Al4 N5 Y1 in R$\bar{3}$m
functional: PBE
computed energy gap: 0.43 eV

Mg1 Se2 Sn1 in P4mm, external pressure of 4 GPa
functional: PBE
computed energy gap: 0.00 eV

NiAs-type molybdenum mononitride, +1% strain along the [0001] axis, no transverse cell relaxation
functional: PBEsol
computed energy gap: 0.00 eV
experiment: unstrained MoN (hexagonal, ordered, P63mc): band gap = 0 eV (a metal, no gap)

O8 Ti1 V2 W1 in Pm
functional: LDA
computed energy gap: 0.00 eV

ZnCdGa4Se8 in C2, on the lattice of ZnCdAl4Se8
functional: HSE06@PBE
computed energy gap: 2.30 eV

C, sheet, +2.4% biaxial strain in its plane
functional: PW91
computed energy gap: 0.00 eV

Bi1 S3 Sb1, atomically thin sheet
functional: PBEsol
computed energy gap: 0.77 eV

CaTe in F-43m
functional: PBEsol
computed energy gap: 2.96 eV
experiment: CaTe (Fm-3m): optical gap = 4.1 eV